MoCo4Al5 (P4/mmm, tetragonal), -3% biaxial strain parallel to (100) | MACE-MPA-0 (machine-learned potential) | cell volume per atom 11.9 Å³/atom
CeCoSi2 (Cmcm) | r2SCAN meta-GGA | mass per unit volume 6.392 g/cm³ | mean nearest-neighbour distance 2.466 Å | lattice parameter a 4.048 Å | lattice constant b 16.37 Å | c-axis length 4.003 Å | mean bond length between the Ce site and its 15 nearest neighbours 3.103 Å
MoMg6 (Fm-3m) | DFT (PBEsol) | ΔH_f 0.27 eV atom⁻¹
cubic PdSe2 | r2SCAN meta-GGA | cell volume per atom 20.2 Å³/atom; vs lab value: PdSe2 (Pbca): volume = 21.20 Å³/atom (diffraction)
C5H5Cl3Hf (P21/m), at 1.5 GPa | r2SCAN+D3(BJ) (remark: doubtful) | hole conductivity effective mass (directional harmonic mean) 2.772 m0
Ti5WMn4 (P4/mmm), at 4 GPa | HSE06 hybrid DFT | electronic density of states near the Fermi level (within about 0.2 eV) 0.644 states/eV per atom
1T-PtS2 (P-3m1), +3.38% shear strain between [1-100] and [0001] | rVV10 | theoretical VBM–CBM gap 0.28 eV; vs lab value: unstrained PtS2 (P-3m1): band gap = 0.95 eV (layer-type structure)
Mg3Pt4Al (I4/mmm, tetragonal) | r2SCAN meta-GGA | theoretical VBM–CBM gap 0.00 eV